DFT results

Zr5Ru4Co [P4/mmm]
functional: SevenNet-l3i5 (machine-learned potential)
remark: without LO-TO splitting
highest optical phonon frequency at Γ: 240 cm^-1

MgAg2MnO4 [P2/m], -2.25% biaxial strain in the (001) plane
functional: MACE-MPA-0 (machine-learned potential)
atomic volume: 12.0 Å³ per atom

Pb4Ge3Sn [Amm2], at 1 GPa
functional: DFT-LDA
average DOS within approximately ±0.2 eV of the Fermi level: 0.195 states/eV per atom

Cd3S2Te [Cm], +4.5% biaxial strain in the (001) plane
functional: PET-OMat-S (machine-learned potential)
atomic volume: 31.0 Å³ per atom

TiVSi4 [F222], +3% biaxial strain in the (001) plane, other dimensions held
functional: r2SCAN meta-GGA
average DOS within approximately ±0.2 eV of the Fermi level: 0.331 states/eV per atom
strain energy per atom: 25.85 meV atom⁻¹
direction-averaged in-plane stress σip (positive for tension): 9.655 GPa

Ag3Co2 [R-3m]
functional: SevenNet-l3i5 (machine-learned potential)
atomic volume: 15.2 Å³ per atom

BaPb3 [R-3m], +1.5% uniaxial strain along [0001]
functional: DFT (PBEsol)
atomic volume: 32.9 Å³ per atom

Mn3FeV2Al2 [Fmmm]
functional: r2SCAN meta-GGA
remark: doubtful
magnetization M: 0.95 μ_B/atom

Al6TeSe2S3 [P3m1]
functional: r2SCAN+D3(BJ)
electron band mass: 0.55 m_e

wurtzite-stannite copper zinc germanium sulfide [Pmn2_1], -0.8% uniaxial strain along [010]
functional: HSE06 hybrid DFT
calculated band-gap energy: 1.84 eV
observed: unstrained Cu2ZnGeS4 (orthorhombic, Pmn21): band gap = 2.0 eV

strontium peroxide [Pnma]
functional: DFT (PBEsol)
maximum first-shell bond length around strontium: 2.549 Å

Mg2Co3Ti2 [R3m]
functional: r2SCAN meta-GGA
D_calc: 5.107 g cm⁻³
mean nearest-neighbour (NN) spacing: 2.586 Å
lattice parameter along the a axis: 2.854 Å
c-axis length: 44.40 Å
average nearest-neighbor distance at the 12-coordinate Mg site: 2.828 Å

delta-SnAu [P6_3/mmc], +1.5% uniaxial strain along [0001], other dimensions held
functional: AM05
calculated band-gap energy: 0.00 eV
observed: unstrained SnAu (B8_1, P63/mmc): band gap = 0 eV (a metal, no gap)

Nb5Ge3 [I4/mcm], +1% biaxial strain in the (100) plane
functional: r2SCAN meta-GGA
atomic volume: 17.0 Å³ per atom

Sc4PAsBi2 [P2/m], -3% biaxial strain in the (010) plane
functional: MACE-MPA-0 (machine-learned potential)
strain energy per atom: 19.04 meV atom⁻¹
direction-averaged in-plane stress σip (positive for tension): -4.641 GPa

WHfSeTe3 [Pm]
functional: rVV10
atomic volume: 27.2 Å³ per atom

AlIn3GaN5 [R3m]
functional: HISS
calculated band-gap energy: 1.97 eV

NiRu2Mo [P4/mmm], +1.6% uniaxial strain along [100]
functional: WC
average DOS within approximately ±0.2 eV of the Fermi level: 0.697 states/eV per atom
average vF: 4.413 10⁵ m/s

Hf2CaBaO6 [Fm-3m]
functional: SevenNet-l3i5 (machine-learned potential)
vL (polycrystal): 6.332 km/s
vt (polycrystal): 3.638 km/s
Debye temperature from elastic constants: 495.1 K

SrB2S4 [R-3]
functional: r2SCAN meta-GGA
electron band mass: 1.35 m_e

Fe6Al2N [P4/mmm]
functional: HLE17
average DOS within approximately ±0.2 eV of the Fermi level: 0.609 states/eV per atom
spin polarisation in the vicinity of the Fermi level: -55.72 %
largest local magnetic moment (spin contribution): 2.575 Bohr magnetons

Sc3Y3P2As3Sb [Cm]
functional: HSE12s
average DOS within approximately ±0.4 eV of the Fermi level: 0.087 states/eV per atom

CdK2SiTe4 [I-42m], I-42m order with 100% unlike pairs
functional: r2SCAN meta-GGA
atomic volume: 33.7 Å³ per atom

Sc2Cu2S5 [P42/m]
functional: PBEsol+DMFT
max. long-lived d moment (PM state): 0.032 Bohr magnetons
maximum short-time (τ = 0) d-shell moment: 0.471 Bohr magnetons
QP mass enhancement: 1.015

germanium dioxide [C2/m]
functional: DFT (PBEsol)
ΔEf: -1.61 eV atom⁻¹
observed: GeO2 (phase not stated): formation enthalpy = -138.7 kcal/mol, or -2.005 eV/atom (crystalline)

In2BaO4 [I4/mmm]
functional: TASK
calculated band-gap energy: 2.07 eV
observed: In2BaO4 (monoclinic, P21/c): band gap = 2.8 eV (powder, diffuse reflectance)

delta′-niobium nitride [P6_3/mmc], +3.38% shear strain between [0001] and [1-100]
functional: DFT-LDA
average DOS within approximately ±0.2 eV of the Fermi level: 0.215 states/eV per atom
average vF: 4.430 10⁵ m/s

Ag7Al [P-1]
functional: r2SCAN+SOC
average DOS within approximately ±0.2 eV of the Fermi level: 0.262 states/eV per atom

Li2SiSeO6 [R3]
functional: PET-OMat-S (machine-learned potential)
remark: without LO-TO splitting
highest optical phonon frequency at Γ: 735 cm^-1

PmPo [Fm-3m]
functional: vdW-DF
average DOS within approximately ±0.2 eV of the Fermi level: 0.691 states/eV per atom
average vF: 7.031 10⁵ m/s

Ga2Os2LaC [P4/mmm]
functional: PET-OMAD-S (machine-learned potential)
bulk modulus B: 163 GPa

NbHf5C3 [P31m]
functional: DFT (PBEsol)
atomic volume: 15.6 Å³ per atom